orthorhombic tantalum(V) nitride, -3% uniaxial strain along [100] | PET-OMAD-S (machine-learned potential) | volume per atom 13 Å^3/atom [expt.: unstrained Ta3N5 (Cmcm): volume = 12.82 Å³/atom (diffraction)]